Simulation summary

Calculations on tetragonal cesium barium niobium nitride CsBa2Nb4N8 in I4/mmm with r2SCAN yield a D_calc of 5.44 g cm⁻³, an energy relative to competing phases of 97 meV/atom, a cohesion energy of 5.66 eV/atom and a density of states at the Fermi energy of 0.16 per eV per atom. With HSE06 with spin-orbit coupling where it matters, we obtain for cinnabar (HgS) in P3_221 (carriers: electrons) an average electron effective mass of 0.48 mₑ. Experimentally, HgS (sphalerite, F-43m) has an electron mass of 0.045 m_e. With an optimally tuned hybrid (PBE-based), we obtain for hexagonal sodium tin nitride NaSnN in P6_3mc an optimally tuned α_SR of 13.3 % and a quadratic spread of the Wannier function used to tune the functional of 3.24 Å². Calculations on tetragonal scandium titanium nitride ScTi2N3 in I4/mmm with r2SCAN yield a ρ(300 K) for 8 nm × 8 nm wire from r2SCAN of 39.2 μΩ·cm. With r2SCAN+U, we obtain for layered LiCoO2 in R-3m a harmonic volumetric heat capacity at 298 K (r2SCAN+U) of 3.62 MJ/(m³·K). Calculations on orthorhombic thorium beryllium aluminum silicide Th2Be2AlSi in Imm2 with PBEsol yield a resistivity of a square wire of width 8 nm at 300 K of 45.4 μΩ·cm. Calculations on tetragonal lithium copper aluminum arsenide Li2CuAlAs2 in P-4m2 (gap: HSE06, wavelength: 589, thickness: 500) with r2SCAN yield a calculated Kane energy parameter of the lowest vertical band-to-band transition of 2.22 eV. With r2SCAN, we obtain for Cd3ZnGe4O12 in R3 a magnetization M of 0.00 μB/atom. With r2SCAN, we obtain for rhombohedral Na6 S9 Sb2 Sr1 in R-3 a ΔH_f of -0.94 eV/atom. With HSE06, we obtain for monoclinic cesium chromium oxide Cs2Cr2O7 in C2/m a calculated band gap of 3.91 eV. With HSE06+D3, we obtain for monoclinic ordered Zr0.5Ti0.5S3 in Pm a ΔH_f of -1.28 eV/atom. With r2SCAN, of the electrons alone, at long wavelengths, we obtain for rhombohedral lutetium gallium fluoride LuGaF6 in R-3 an index of refraction (n) of 1.451 and a refractive index anisotropy (Δn) of 0.007. With optB86b-vdW, we obtain for orthorhombic HCN in Imm2 a D_calc of 1.15 g cm⁻³ and an energy relative to competing phases of 488 meV/atom. Calculations on LiPtAl2 in Fm-3m with r2SCAN yield a volume per atom of 13.8 Å³/atom. In the lab, it shows a volume of 13.44 Å³/atom (diffraction). With r2SCAN, we obtain for hexagonal Al1 C2 Cr4 Ge1 in P-6m2 a volume per atom of 11.3 Å³/atom. With r2SCAN+rVV10, we obtain for hexagonal rubidium indium arsenide Rb3In2As3 in P-62m (element: In) a principal EFG component V_zz at In of 26.79 10²¹ V/m², an EFG asymmetry parameter η at In of 0.00, a ¹¹⁵In quadrupole coupling constant of 500.03 MHz and a ¹¹⁵In NQR frequency (±7/2 ↔ ±9/2) of 83.34 MHz. With r2SCAN+rVV10, we obtain for trigonal indium molybdenum sulfide In2MoS2 in P3m1 a D_calc of 6.13 g cm⁻³, an energy relative to competing phases of 21 meV/atom, a cohesion energy of 4.07 eV/atom and a density of states at the Fermi energy of 0.19 per eV per atom. With HSE06, we obtain for defect chalcopyrite CdGa2Te4 a calculated direct band gap of 1.95 eV. With r2SCAN, we obtain for rhombohedral potassium tin hydride KSnH3 in R3m a ΔH_f of -0.05 eV/atom. With r2SCAN+D4, we obtain for trigonal F6 Hg3 Se2 Si1 in P-3m1 a D_calc of 6.93 g cm⁻³. Calculations on rhombohedral cesium mercury phosphide Cs4HgP2 in R-3m with r2SCAN+rVV10 yield a ΔH_f of -0.50 eV/atom. With r2SCAN+rVV10, we obtain for K2NiF4-type Cs2CdCl4 in I4/mmm a D_calc of 3.74 g cm⁻³, an energy relative to competing phases of -2 meV/atom and a cohesion energy of 3.17 eV/atom. Calculations on cubic ordered RhIn0.5Al0.5 in Fm-3m with r2SCAN yield a ΔH_f of -0.75 eV/atom. With PBE, we obtain for hexagonal lithium nickel phosphide Li2NiP in P6_3/mmc a volume per atom of 12.9 Å³/atom.